Simulation summary

Within rigid-ion Morse (force field), Zr3TiO8 (Amm2) (-1.5% uniaxial strain along [100]) (remark: doubtful) is found to have a volume of 10.7 Å³ per atom.

Within SevenNet-l3i5 (machine-learned potential), silicon carbide (R-3m, No. 166) (-1.6% uniaxial strain along [11-20]) is found to have a volume of 11.2 Å³ per atom. In the lab, unstrained SiC (R3m) shows a volume of 10.33 Å³/atom (diffraction).

TiGeSi (F222, No. 22) was studied in PET-OMat-S (machine-learned potential), where its volume equals 15.2 Å³ per atom.

Within PBE, γ-tungsten(VI) oxide (at 2 GPa) is found to have a volume of 13.7 Å³ per atom. As measured, WO3 (P21/c) at ambient pressure has a volume of 13.22 Å³/atom (diffraction).

Ti3CrMo2N6 (P-6) (-0.75% biaxial strain in the (0001) plane) was studied in PBEsol, where its volume equals 9.9 Å³ per atom.

NbMoN2 (P-3m1, No. 164) (+2.4% biaxial strain in the (10-10) plane) was studied in PET-MAD-S 1.6 (machine-learned potential), where its volume equals 10.7 Å³ per atom.

Sn2Si3CGe4 (R3m, No. 160) was studied in LAK, where its volume equals 22.6 Å³ per atom.

Pb2ZrTiO6 (I4mm) was studied in PET-MAD-S 1.6 (machine-learned potential), where its volume equals 13.6 Å³ per atom.

InCuO (Cmme, No. 67) (at 15 GPa) was studied in revPBE, where its volume equals 14.0 Å³ per atom.

CuSbBiS (P4/nmm) (at 3 GPa) was studied in r2SCAN, where its volume equals 22.0 Å³ per atom.

Within PBEsol, Ti2Mo2CN (Imm2) is found to have a volume of 12.2 Å³ per atom.

Within PBE, AlBNAs (R3m, No. 160) (-2.25% biaxial strain in the (0001) plane) is found to have a volume of 12.2 Å³ per atom.

Within PBEsol, L12 MnPt3 (spins alternating (111) planes) is found to have a volume of 14.6 Å³ per atom. When MnPt3 (Pm-3m) is measured, the volume is 14.80 Å³/atom (diffraction).

Within PBEsol, Y3TaO7 (C222_1, No. 20) (-1% uniaxial strain along [010]) is found to have a volume of 13.0 Å³ per atom. Experimentally, unstrained Y3TaO7 (C2221) has a volume of 13.17 Å³/atom (diffraction).

Within r²SCAN+D3(BJ), tin dioxide (Fd-3m, No. 227) is found to have a volume of 28.3 Å³ per atom. In the lab, SnO2 (P42/mnm) shows a volume of 11.91 Å³/atom (diffraction).

Within PBEsol, ordered Sn0.25Si0.75 (P-4m2, No. 115) is found to have a volume of 23.2 Å³ per atom.

RuNiGe4 (R-3m, No. 166) was studied in PBE, where its volume equals 16.9 Å³ per atom.

LaYB8C4 (I4/mmm, No. 139) was studied in LDA, where its volume equals 9.0 Å³ per atom.

GaAl2B3N6 (Cm) (-1.5% uniaxial strain along [100]) was studied in PBEsol, where its volume equals 8.1 Å³ per atom.

Within PBEsol, gamma-VH2 (Fm-3m) is found to have a volume of 6.0 Å³ per atom. In the lab, it shows a volume of 6.49 Å³/atom (diffraction).

Ga2AlSb3 (Pm) (-1% uniaxial strain along [001]) was studied in r2SCAN, where its volume equals 28.9 Å³ per atom.

Within r2SCAN, NbMo (Pm-3m, No. 221) is found to have a volume of 16.7 Å³ per atom.

Within PBEsol, δ-molybdenum mononitride (P6_3mc, No. 186) (-1% uniaxial strain along [0001]) is found to have a volume of 9.8 Å³ per atom. As measured, unstrained MoN (P63mc) has a volume of 10.01 Å³/atom (diffraction).

ordered TaSi0.5Ge0.5 (Pmmm, No. 47) (at 1.5 GPa) was studied in PBE, where its volume equals 16.3 Å³ per atom.

Within r2SCAN, cubic lithium bismuthide (+2.4% biaxial strain in the (001) plane) is found to have a volume of 19.4 Å³ per atom.

ordered W0.5Mo0.5 (Cmmm, No. 65) was studied in LDA, where its volume equals 15.3 Å³ per atom.

In8Te2Se3S3 (P3m1, No. 156) (+0.8% uniaxial strain along [1-100]) was studied in PET-MAD-S 1.6+D3(BJ) (machine-learned potential), where its volume equals 29.7 Å³ per atom.

Within PBE, InSbTe3 (Immm) is found to have a volume of 31.9 Å³ per atom.

Ta3WMo4N4 (P4mm) (+0.75% biaxial strain in the (001) plane) was studied in PET-MAD-S 1.6 (machine-learned potential), where its volume equals 12.4 Å³ per atom.

CrTiNbN3 (P3m1, No. 156) (-3% biaxial strain in the (0001) plane) was studied in PET-OMat-S (machine-learned potential), where its volume equals 9.5 Å³ per atom.

rock-salt lead selenide (started as R3m) was studied in LDA, where its volume equals 28.1 Å³ per atom. Measurements on PbSe (Fm-3m) find a volume of 28.67 Å³/atom (298 K, diffraction).

Within PBE+D3(BJ), silicon diselenide (Ibam, No. 72) (-0.75% biaxial strain in the (100) plane) is found to have a volume of 26.7 Å³ per atom. Experiment gives unstrained SiSe2 (Ibam) a volume of 28.28 Å³/atom (diffraction).